Computed values

| Crystal | Space group | System | measured | Theory | Remark | V/N [Å^3/atom] |
|---|---|---|---|---|---|---|
| cubic triniobium tin | - | +1.6% uniaxial strain along [001] | unstrained Nb3Sn (Pm-3n): volume = 18.49 Å³/atom (diffraction) | HSE06 hybrid DFT | - | 18.4 |
| monoclinic Hf2STe3 | C2/m | +3% biaxial strain in the (100) plane | - | rev-vdW-DF2 | - | 30.6 |
| rhombohedral GaAl | R-3m | -0.5% biaxial strain in the (0001) plane | - | OFR2 | doubtful: the k-mesh, or the interpolation on it, may be too coarse | 16.3 |
| tetragonal AlRu5Ti4 | P4/mmm | +1.2% uniaxial strain along [100] | - | SevenNet-l3i5 (machine-learned potential) | - | 14.5 |
| trigonal Ti2Hf2SSe7 | P3m1 | - | - | rev-vdW-DF2 | - | 22.9 |
| hexagonal lithium peroxide | P63/mmc | started as P63/mmc | volume = 8.47 Å³/atom (diffraction) | DFT-LDA | - | 7.8 |
| rhombohedral AlGa3BSb5 | R3m | +3% biaxial strain in the (0001) plane | - | r²SCAN+SOC | - | 28.1 |
| tetragonal PtRhSr2Si2 | P-4m2 | - | - | GGA-PBEsol | - | 23.1 |
| hexagonal Bi2FeLa6 | P-62m | - | - | GGA-PBEsol | - | 29.9 |
| monoclinic Au2Ag3Pd5Mg2 | Cm | - | - | WC | - | 15.9 |
| orthorhombic NiTiSi | Pnma | -2% uniaxial strain along [100] | unstrained NiTiSi (Pnma): volume = 13.19 Å³/atom (diffraction) | r2SCAN meta-GGA | - | 12.8 |
| WSe2 | P-6m2 | +1.5% biaxial strain in the (0001) plane | unstrained WSe2 (P63/mmc): volume = 20.15 Å³/atom (diffraction) | GFN1-xTB (tight binding) | doubtful: it relaxed to a cell whose proportions differ from the given one's by over 8% | 19.9 |
| rhombohedral Ni3MnHf2 | R-3m | spins parallel | - | DFT-LDA | - | 13.1 |
| orthorhombic K4Au2PBi | Amm2 | +1% uniaxial strain along [100] | - | r2SCAN meta-GGA | - | 32.3 |
| Ag5Al2 | I4/mmm | - | - | HSE03 | - | 16.8 |
| trigonal Y4SnS7 | P-3m1 | at 1.5 GPa | - | DFT-LDA | - | 23.0 |